Calculated properties

At the DFT-PBEsol level, Na2MoO4 in Fd-3m (+0.5% uniaxial strain along [001]) shows a minimum optical phonon frequency ω_min at the Γ point (imaginary modes negative) of 111.2 cm-1, an average ε∞ of 2.937, a polarization-averaged long-wavelength refractive index of 1.714 and a signed birefringence (nε − nω) of 0.003. Measurements on unstrained Na2MoO4 (Fd-3m) find a refractive index of 1.714.
At the DFT (LDA) level, ScBN2 in P-62m, #189 shows a ΔHf of -1.17 eV per atom.
According to DFT-PBEsol, MgS in P63mc, #186 has an average volume per atom of 22.6 A^3/atom. Experiment gives MgS (Fm-3m) a volume of 17.61 Å³/atom (diffraction).
According to DFT (LDA), V3Fe3Co2 in P-4m2 (-0.5% biaxial strain in the (001) plane) has a magnetic moment of 0.94 μB per atom.
According to DFT-PBE, Sn2GeSiO8 in Pmmm has a hole eff. mass (directional harmonic avg.) of 1.645 m_e, a GH of 98.11 GPa, an isotropic Young's modulus in the Voigt–Reuss–Hill (VRH) scheme of 252.1 GPa, a Poisson's ratio (Hill) of 0.285 and a polycrystalline P-wave velocity of 7.403 km s⁻¹.
At the PET-OMAD-S (machine-learned potential) level, YMo4N5 in P4/mmm, #123 (uniaxial [001] strain of +3%, laterally clamped) shows a strain-induced change in total energy of 11.35 meV atom⁻¹ and a uniaxial stress σ (positive in tension) of 6.828 GPa.
At the revPBE level, a sheet of NiSe (+4% biaxial strain in its plane) shows an electronic density of states near the Fermi level (within about 0.2 eV) of 1.125 states/eV per atom, a strain-induced change in total energy of 14.28 meV atom⁻¹ and a mean normal membrane stress (tension positive) of 1.504 N/m.
At the PET-MAD-S 1.6 (machine-learned potential) level, ScAuGa in P63mc, #186 shows a minimum optical phonon frequency ω_min at the Γ point (imaginary modes negative) of 72.54 cm-1.
According to MACE-MPA-0+D3(BJ) (machine-learned potential), BaO6BrCl in Cc, #9 ((010) plane strained biaxially by +2.4%, remaining dimensions unchanged) has a strain-induced change in total energy of 4.163 meV atom⁻¹ and a ⟨σ∥⟩ (tension positive) of 1.388 GPa.
According to DFT-PBEsol, WSe3 in P-1, #2 has a ΔHf of -0.07 eV per atom.
At the DFT (LDA) level, Al7Ga2P3As6 in Cm, #8 (-3% [100] uniaxial strain) shows an effective mass of electrons of 0.34 m_e.
According to optB86b-vdW, MgB2H8 in P42nm (+1% biaxial strain in the (100) plane) has a hole eff. mass (directional harmonic avg.) of 1.882 m_e.
According to PBE+D3(BJ), Sc2Te3 in R-3m, #166 has a GH of 22.39 GPa, an isotropic Young's modulus in the Voigt–Reuss–Hill (VRH) scheme of 55.02 GPa, a C11 of 75.30 GPa, a C12 of 18.01 GPa and a C13 of 16.52 GPa.
According to DFT-PBEsol, MgAg4Sn in F-43m, #216 (remark: doubtful: it includes the strain energy of another functional's geometry) has a ΔHf of -0.05 eV per atom.
At the HSE06@PBE level, GeZrO4 in R-3m, #166 shows a theoretical lowest direct bandgap of 3.625 eV.
At the DFT (r2SCAN) level, Ni3B in Pnma, #62 (P = 6 GPa) shows an a of 5.116 angstrom, a b lattice parameter of 6.505 angstrom, a length of lattice vector c of 4.305 angstrom, a density of 8.665 g/cc, a mean distance to the closest neighbouring atom of 1.997 angstrom and a shortest Ni nearest-neighbour distance of 1.997 angstrom. In experiments on Ni3B (Pnma), a = 5.222, b = 6.617, c = 4.392 Å (polycrystal, 293 K, Guinier powder X-ray diffraction, on the paper's own axes). In experiments on Ni3B (Pnma) at ambient pressure, the density is 8.17 g/cm³ (298 K).